Computed values

Q: What does DFT-r2SCAN give for a neutral H interstitial in YCo4Ga8 [I4/mmm] (26-atom cell)?
A: The greatest distance moved by any host atom is 0.100 Å.

Task: estimate the DFT-PBEsol result for the (001) surface of NiVO4 [C2/m] (18.0 Å film).
Answer: total magnetic moment per atom 0.09 Bohr magnetons per atom

Task: estimate the DFT-HSE06 result for the (11-20) surface of CsTlTe [P3m1] (12.4 Å film).
Answer: surface energy 0.12 J/m2

Q: What does AM05 give for a neutral N interstitial in NbVB [I4/mmm] (30-atom cell, from the pure elements) (remark: doubtful: it includes the strain energy of another functional's geometry)?
A: The formation enthalpy is 0.30 eV.

Q: What does rev-vdW-DF2 give for a substitutional Sb impurity at the Sn site (SbSn) (site 2 of 2) in Pb1 Sn4 Te5 [C2/m, monoclinic] (1 of 12 replaced) (remark: doubtful: it includes the strain energy of another functional's geometry)?
A: The substitution energy E_sub is 1.05 eV.

Q: What does DFT-PBEsol give for an Au1 Ba2 Si1(11-20) slab [R3m, rhombohedral] (film thickness 4.4 Å) (remark: doubtful)?
A: The D(E) averaged from about 0.2 eV below to about 0.2 eV above EF is 0.667 states/eV per atom.

Task: estimate the DFT-r2SCAN result for a neutral Y-site vacancy (VY) (site 2 of 2) in Ga1 N5 Sc2 Y2 [R3m, rhombohedral] (simulation box of 30 atoms) (remark: doubtful: the moment doesn't fit the electron count, so bands are partly filled on this k-mesh).
Answer: cell spin magnetic moment 2.32 μ_B and maximum local spin moment 0.344 μ_B

Q: What does PBEsol+DMFT give for a Ga2 Ge1 Mn2(10-10) slab [P-3m1, trigonal] (film thickness 3.5 Å)?
A: The maximum dynamically screened moment of a d shell in the paramagnetic state is 3.226 μ_B and the maximum short-time (τ = 0) d-shell moment is 3.428 μ_B.

Q: What does DFT-r2SCAN give for Cu1 O6 Ru1 Sr2 [R3, rhombohedral] (remark: doubtful: the cell isn't fully relaxed)?
A: The D(E) averaged from about 0.4 eV below to about 0.4 eV above EF is 0.420 states/eV per atom, the spin polarization near the Fermi level is 37.10 % and the maximum local spin moment is 1.711 μ_B.

Q: What does DFT-HSE06 give for the (100) surface of Ni2Ge3O8 [C2/m] (9.4 Å film)?
A: The total magnetic moment per atom is 0.31 Bohr magnetons per atom.

Q: What does DFT-PBEsol give for an Ag2 Ge1 S2 Te1(010) slab [Imm2, orthorhombic] (film thickness 5.9 Å)?
A: The ionization energy is 5.05 eV.

Q: What does DFT-HSE06 give for a substitutional I impurity at the S site (IS) in S2 Ti1 [I41/amd, tetragonal] (1 of 16 replaced)?
A: The theoretical largest gap near EF is 0.407 eV and the theoretical ε(lowest unoccupied) − ε(highest occupied) is 0.000 eV.
In experiments on S2 Ti1 (P-3m1), the band gap is 0.3 eV (give or take 0.1, an indirect gap, at an unstated temperature, by angle-resolved photoemission, on a nearly stoichiometric sample).

Q: What does PET-OMAD-S (machine-learned potential) give for Ag1 S3 Sc1 Se1 Ti1 [C2/m, monoclinic]?
A: The E_f is -1.25 eV per atom.

Task: estimate the DFT-r2SCAN result for AuAg2In [P-3m1] (remark: doubtful).
Answer: D(E) averaged from about 0.4 eV below to about 0.4 eV above EF 0.263 states/eV per atom

Q: What does r²SCAN+SOC give for the (10-10) surface of Sc2HfB6 [P6/mmm] (14.1 Å film) (remark: doubtful: it includes the strain energy of another functional's geometry)?
A: The surface energy is 3.14 J/m2.

Q: What does DFT-PBEsol give for a substitutional Lu impurity at the Ta site (LuTa) in double perovskite Sr2AlTaO6 (1 of 4 replaced) (remark: doubtful: the moment doesn't fit the electron count, so bands are partly filled on this k-mesh)?
A: The theoretical largest gap near EF is 3.523 eV and the theoretical ε(lowest unoccupied) − ε(highest occupied) is 0.000 eV.